Computed values

[rev-vdW-DF2] monoclinic zirconium cobalt silicide (Zr₂CoSi₂) [C2/m], uniaxial [100] strain of -3%: density of electronic states g(E) within roughly 0.2 eV on either side of the Fermi level = 0.683 states/eV per atom
[r2SCAN] V [P6/mmm]: density of electronic states g(E) within roughly 0.2 eV on either side of the Fermi level = 1.135 states/eV per atom, mean Fermi speed = 3.564 10⁵ m/s, ħω_p (directional average) = 6.034 eV, intraband plasma frequency ω_p (E ∥ ab) = 4.952 eV, Drude plasma energy ħω_p along the c axis = 7.758 eV, direction-averaged ρλ = 5.891 10⁻¹⁶ Ω m²; vs expt.: V (Im-3m): plasma energy 5.16 eV (Drude fit by eye to infrared optical constants), plasma energy 5.29 eV (from infrared Drude fit, optical)
[r2SCAN] Nb2V3Fe [R-3m], -3% biaxial strain in the (0001) plane: density of electronic states g(E) within roughly 0.2 eV on either side of the Fermi level = 0.900 states/eV per atom, total energy per atom referenced to zero strain = 23.71 meV atom⁻¹, mean in-plane stress σ_∥ (positive = tensile) = -8.817 GPa
[MS-PBEl] MoTi4C5 [I4/m]: density of electronic states g(E) within roughly 0.2 eV on either side of the Fermi level = 0.284 states/eV per atom
[r2SCAN+rVV10] CaCu2SiAs [I4mm], on the lattice of CaPd2SiAs: density of electronic states g(E) within roughly 0.2 eV on either side of the Fermi level = 0.219 states/eV per atom
[r2SCAN] ZrRh2Zn [Fm-3m], on the lattice of TiRh2Zn: density of electronic states g(E) within roughly 0.2 eV on either side of the Fermi level = 0.175 states/eV per atom, mean Fermi speed = 5.478 10⁵ m/s, ħω_p (directional average) = 3.238 eV, direction-averaged ρλ = 30.44 10⁻¹⁶ Ω m²
[PBEsol] tetragonal germanium phosphide [I4mm]: density of electronic states g(E) within roughly 0.2 eV on either side of the Fermi level = 0.200 states/eV per atom, mean Fermi speed = 15.17 10⁵ m/s, VRH shear modulus G = 60.97 GPa, Young's modulus E in the Hill approximation = 148.8 GPa, elastic constant C11 = 235.6 GPa, elastic constant C12 = 55.04 GPa
[LDA] tetragonal calcium aluminum arsenide (Ca₄AlAs) [P4/mmm]: density of electronic states g(E) within roughly 0.2 eV on either side of the Fermi level = 0.408 states/eV per atom
[MS-PBEl] cubic Ta-Pt-Sn compound Ta₆PtSn [Pm3̄] (remark: doubtful: the average over energy may be far from the value at the Fermi level itself, and can even change the other way): density of electronic states g(E) within roughly 0.2 eV on either side of the Fermi level = 1.346 states/eV per atom
[LDA] Ba2Fe2Rh2SbAs3 [C2]: density of electronic states g(E) within roughly 0.2 eV on either side of the Fermi level = 0.604 states/eV per atom
[r2SCAN+D3(BJ)-ATM+SOC] rhombohedral Au-Ag-Zn compound Au₃AgZn₄ [R3̄m], applied [0001]–[112̄0] shear of +1.12%: density of electronic states g(E) within roughly 0.2 eV on either side of the Fermi level = 0.234 states/eV per atom
[LDA] hexagonal Ag-Cu compound AgCu [P6₃/mmc], lattice fixed to that of SnCu: density of electronic states g(E) within roughly 0.2 eV on either side of the Fermi level = 0.289 states/eV per atom, mean Fermi speed = 8.188 10⁵ m/s
[HISS] Au2AgZn [P4/mmm], at 6 GPa: density of electronic states g(E) within roughly 0.2 eV on either side of the Fermi level = 0.225 states/eV per atom, mean Fermi speed = 12.81 10⁵ m/s
[rev-vdW-DF2] tetragonal Ba-In compound Ba₅In [P4/mmm], (100) in-plane biaxial strain of +2.4%: density of electronic states g(E) within roughly 0.2 eV on either side of the Fermi level = 1.476 states/eV per atom
[HSE06] tetragonal In₂AsN [P4/mmm]: density of electronic states g(E) within roughly 0.2 eV on either side of the Fermi level = 0.317 states/eV per atom, mean Fermi speed = 5.716 10⁵ m/s
[r2SCAN+D3(BJ)] hexagonal zirconium vanadium arsenide (ZrVAs₂) [P6₃mc], lattice fixed to that of ZrTiAs₂: density of electronic states g(E) within roughly 0.2 eV on either side of the Fermi level = 0.728 states/eV per atom, near-E_F spin polarization = 44.65 %, highest spin moment of any atom = 2.073 Bohr magnetons
[LDA] tetragonal Ca₂Fe₂OS₂F₂ [I4/mmm]: density of electronic states g(E) within roughly 0.2 eV on either side of the Fermi level = 0.581 states/eV per atom, near-E_F spin polarization = -44.71 %, highest spin moment of any atom = 2.829 Bohr magnetons
[PBEsol+D3(BJ)] orthorhombic barium gold germanide (Ba₂Au₃Ge) [Pmm2] (remark: doubtful: it relaxed to a cell whose proportions differ from the given one's by over 8%): density of electronic states g(E) within roughly 0.2 eV on either side of the Fermi level = 0.467 states/eV per atom
[N12-SX] NiAuPb2 [P-3m1], -2.4% biaxial strain in the (10-10) plane: density of electronic states g(E) within roughly 0.2 eV on either side of the Fermi level = 0.385 states/eV per atom, mean Fermi speed = 10.12 10⁵ m/s
[AM05] trigonal V₂CN [P3m1], lattice fixed to that of Ta₂CN: density of electronic states g(E) within roughly 0.2 eV on either side of the Fermi level = 1.075 states/eV per atom, mean Fermi speed = 1.830 10⁵ m/s, near-E_F spin polarization = 7.58 %, highest spin moment of any atom = 1.363 Bohr magnetons
[r2SCAN] tetragonal Zn-Zr-Ni compound ZnZrNi₂ [P4/mmm]: density of electronic states g(E) within roughly 0.2 eV on either side of the Fermi level = 0.678 states/eV per atom, mean Fermi speed = 3.710 10⁵ m/s, ħω_p (directional average) = 4.923 eV, intraband plasma frequency ω_p (E ∥ ab) = 5.090 eV, Drude plasma energy ħω_p along the c axis = 4.569 eV, direction-averaged ρλ = 9.556 10⁻¹⁶ Ω m²
[r2SCAN] tetragonal Mg-Sc-Pd compound MgSc₂Pd₃ [P4/mmm], 5 GPa (remark: doubtful): density of electronic states g(E) within roughly 0.2 eV on either side of the Fermi level = 0.446 states/eV per atom
[r2SCAN] triclinic Au₂P₂TeSe₃ [P1]: density of electronic states g(E) within roughly 0.2 eV on either side of the Fermi level = 0.136 states/eV per atom
[GAM] tetragonal V-Sn compound V₂Sn [I4/mmm], +2% (100) biaxial strain, out-of-plane dimension fixed: density of electronic states g(E) within roughly 0.2 eV on either side of the Fermi level = 0.731 states/eV per atom, mean Fermi speed = 3.209 10⁵ m/s, total energy per atom referenced to zero strain = 11.83 meV atom⁻¹, mean in-plane stress σ_∥ (positive = tensile) = 6.461 GPa